Simulation summary

Compound	Symmetry	measured	Method	Remark	Result
KLa12Ag3Ge4S28 (10-11) surface	P3, no. 143	-	r²SCAN	may be polar	surface formation energy 0.68 J/m2
Ba15HfZr4Ti12O48	P1, no. 1	-	r²SCAN	-	magnetic moment per atom 0.00 Bohr magnetons per atom
BaMg(SeO3)2	P2_1/c, no. 14	-	r2SCAN+rVV10	-	ρ_calc 4.35 g/cm^3; ΔE vs. competing phases 23 meV atom⁻¹; atomization energy per atom 4.61 eV/atom
SrAg8Cd15Al8S32	I-4	-	r2SCANh	-	calculated VBM–CBM gap 2.46 eV
Bi8Sb7PO32	P-1, no. 2	-	r²SCAN	-	magnetic moment per atom 0.00 Bohr magnetons per atom
SnSe3	P2_1/m, no. 11	-	r2SCAN+rVV10	-	compression modulus 21 GPa
cubic SrVO3	-	volume = 11.32 Å³/atom (diffraction)	GGA-PBEsol	-	volume 11.1 A^3/atom
Y3Fe5O12	Ia-3d, no. 230	density = 5.17 g/cm³ (ceramic, X-ray density, X-ray diffraction)	r2SCAN+U	-	ρ_calc 5.15 g/cm^3; ΔE vs. competing phases -4 meV atom⁻¹